Within HSE06, ordered Cs0.75Li0.25Sn (No. 36) is found to have a calculated smallest direct gap of 1.38 eV. Within HSE06, HfO2 (No. 62) is found to have a calculated smallest direct gap of 5.76 eV. In experiments on HfO2 (monoclinic, P21/c), the smallest direct gap is 5.61 eV (powder, 300 K, diffuse reflectance). K3SbS4 (I-43m) was studied in HSE06, where its calculated smallest direct gap equals 3.50 eV. Within HSE06, MgIn2SiP4 (No. 31) is found to have a calculated smallest direct gap of 2.41 eV. NaAs4O6Br (P6mm) was studied in rev-vdW-DF2, where its calculated smallest direct gap equals 2.41 eV. C (Fd-3m) was studied in HSE06, where its calculated smallest direct gap equals 7.02 eV. Experimentally, C (Fd-3m) has a smallest direct gap of 7.12 eV (diamond, single crystal, 133 K, reflectance). SrAgSF (No. 129) was studied in r2SCANh, where its calculated smallest direct gap equals 2.33 eV, its crystallographic density Dx equals 5.44 g/cm³ and its formation energy with respect to competing phases equals -14 meV atom⁻¹. chalcopyrite CuAlS2 was studied in r²SCAN, where its calculated smallest direct gap equals 2.28 eV. In the lab, it shows a band gap of 3.5 eV (optical absorption and thermoreflectance). Within r2SCAN+rVV10, Tl2AgBSe4 (No. 2) is found to have a calculated smallest direct gap of 1.17 eV. SnI2F2 (No. 139) was studied in HSE06, where its calculated smallest direct gap equals 1.35 eV. Within PBE, Cs10Pd3Pt2 (No. 71) is found to have a calculated smallest direct gap of 0.94 eV. Within HSE06, CsLuHfO4 (No. 2) is found to have a calculated smallest direct gap of 5.35 eV. MgZrF6 (No. 84) was studied in r²SCAN, where its calculated smallest direct gap equals 7.00 eV. Within r2SCAN+U, RbFeF3 (No. 123) is found to have a calculated smallest direct gap of 3.55 eV. LiTl2InF6 (No. 225) was studied in PBE0, where its calculated smallest direct gap equals 5.96 eV, its crystallographic density Dx equals 6.99 g/cm³ and its formation energy with respect to competing phases equals 20 meV atom⁻¹. Cs3AlO3 (C2/m) was studied in HSE06, where its calculated smallest direct gap equals 4.31 eV. Rb2SbCl6 (No. 123) was studied in HSE06, where its calculated smallest direct gap equals 0.53 eV. BiCmBr6 (No. 146) was studied in HSE06+D3, where its calculated smallest direct gap equals 4.56 eV and its crystallographic density Dx equals 5.80 g/cm³. TeSCl8 (No. 42) was studied in r2SCAN+D4, where its calculated smallest direct gap equals 2.47 eV. BiSn2Se2I3 (No. 14) was studied in r2SCAN+rVV10, where its calculated smallest direct gap equals 1.59 eV. TlNi(CN)3 (No. 5) (nonmagnetic calculation) was studied in r²SCAN, where its calculated smallest direct gap equals 2.79 eV. Within HSE06, AlSbF6 (No. 148) is found to have a calculated smallest direct gap of 6.03 eV. Li4LuO2F3 (No. 160) was studied in HSE06, where its calculated smallest direct gap equals 6.32 eV, its crystallographic density Dx equals 4.28 g/cm³ and its formation energy with respect to competing phases equals 53 meV atom⁻¹. Within HSE06, RbCaF3 (Pm-3m) is found to have a calculated smallest direct gap of 8.82 eV. When it is measured, the band gap is 10.9 eV.